Simulation summary

BiMg2O2(PO4) (Cmcm), (130) surface | r2SCAN | γ_surf 0.9 J m⁻²
CaZn2F6 (Pbcn) | r²SCAN+rVV10 | atomic volume 12 Å³/atom
Sc5Se7 (C2/m) | r²SCAN+rVV10 | elongation of the crystal's equilibrium form 1.02 | ECS flatness 1.21 | Wulff area fraction of the main facet family 38 % | weighted surface energy γ̄ (Wulff shape) 0.675 J m⁻² | 5 nm particle formation energy -1.796 eV per atom | sphericity Ψ of the equilibrium particle shape 0.89
CaNb2O4 (Pbcm) | HSE06 | atomic volume 12 Å³/atom [experiment: volume 12.55 Å³/atom (diffraction)]
TiCoAs (Pnma) | r2SCAN | heat of formation -0.8 eV per atom
Ca4Ti4O11 (P1), (112) slab | r²SCAN+rVV10 | γ_surf 1.3 J m⁻²
Zr3N4 (Pnma), (100) surface | r²SCAN+rVV10 (remark: about 0.7 eV less on a face of like energy) | electron affinity (semilocal DFT) 4.06 eV | ionisation potential from a semi-local functional 5.47 eV
Ga4BiAs3 (P-43m) | r²SCAN+rVV10 | ρ 6.02 g cm⁻³ | decomposition energy ΔEd (compound minus competing phases) 57 meV per atom | cohesive energy per atom 3.26 eV per atom | total density of states (TDOS) at EF 0.00 per eV per atom
BaZn2Si2O7 (Cmcm) | r2SCAN | magnetization M 0.0 μB per atom
CaPtGa2 (Cmcm) | r2SCAN | ρ 8.15 g cm⁻³ | decomposition energy ΔEd (compound minus competing phases) -9 meV per atom | cohesive energy per atom 4.21 eV per atom | total density of states (TDOS) at EF 0.41 per eV per atom
V3W (Cmmm) | r2SCAN | heat of formation 0.0 eV per atom
TlAuBr4 (C2/c), (11-1) slab | r²SCAN+rVV10 | γ_surf 0.2 J m⁻²
Bi2Ta3S6 (P63/mcm) | r²SCAN+rVV10 | magnetization M 0.0 μB per atom
TaWSi4 (P4/mmm) | r2SCAN | ρ 9.48 g cm⁻³ | cohesive energy per atom 6.11 eV per atom | total density of states (TDOS) at EF 0.179 per eV per atom
Pb7ZnZr8O24 (P1) | PBEsol | magnetization M 0.0 μB per atom
Cu8Sn (I4/mmm), (301) surface | r2SCAN | ΔE_ads of undissociated CH4 at the r²SCAN level -0.06 eV
RbNa8Ag4 (I4/mmm) | r2SCAN | heat of formation 0.0 eV per atom
Cs24Pr8BiSb15O48 (P3m1) | r2SCAN (remark: 4f moments left out) | magnetization M 0.0 μB per atom
NbWMo (Fmm2) | r2SCAN | ρ 12.58 g cm⁻³ | decomposition energy ΔEd (compound minus competing phases) 47 meV per atom | cohesive energy per atom 6.73 eV per atom | total density of states (TDOS) at EF 0.48 per eV per atom
NdNiP2 (Pnma), (410) surface, slab: large | r2SCAN | energy of hydrogen adsorption with the regularized-restored SCAN (r²SCAN) functional -0.12 eV
Zr2NbC3 (Pnma) | r2SCAN | surface energy γ of the lowest-energy face in its most stable termination at the carbon-rich limit 1.53 J m⁻² | Φ (lowest-energy face, lowest-energy termination, C-rich limit) 3.49 eV
inverse perovskite Ba3SiO | HSE06 | atomic volume 31 Å³/atom
KDyZnSe3 (Cmcm) | r²SCAN+rVV10 | atomic volume 27 Å³/atom
Sc2Mg4Co (I4/mmm) | r2SCAN | magnetization M 0.0 μB per atom
ScHf3Si4 (Pmm2), (001) slab | RPBE (remark: on the Sc side of (001), next to Sc and Si, at a higher saddle than the lowest, with the bond at 1.32 Å) | ETS for N2 dissociation in RPBE 0.486 eV
LiMn4N4 (I4/m) | r2SCAN | atomic volume 10 Å³/atom
Ni4TiGeO8 (F-43m), double counting: following, kelvin: 600 | r²SCAN+DMFT at 600 K, paramagnetic | DMFT gap in the paramagnetic phase 4.5 eV | maximum single-axis long-lived local moment of the paramagnetic phase from DMFT 1.87 μB | largest equal-time local moment along one axis in DMFT 1.90 μB
Ba4Ti3O10 (Fmm2), start: r²SCAN | GW (G0W0 from r²SCAN) | calculated band gap 4.2 eV
La2In3Bi3 (Pmmm) | r²SCAN+rVV10 | atomic volume 29 Å³/atom
Cs2SnBi2 (Ibam) | r²SCAN+rVV10 | heat of formation -0.4 eV per atom
Fe4Al3 (R-3m), no spin | r2SCAN | atomic volume 11 Å³/atom
Ca7Pb3O2 (Cmmm) | r2SCAN | ρ 5.38 g cm⁻³ | decomposition energy ΔEd (compound minus competing phases) 80 meV per atom | cohesive energy per atom 3.89 eV per atom | total density of states (TDOS) at EF 0.34 per eV per atom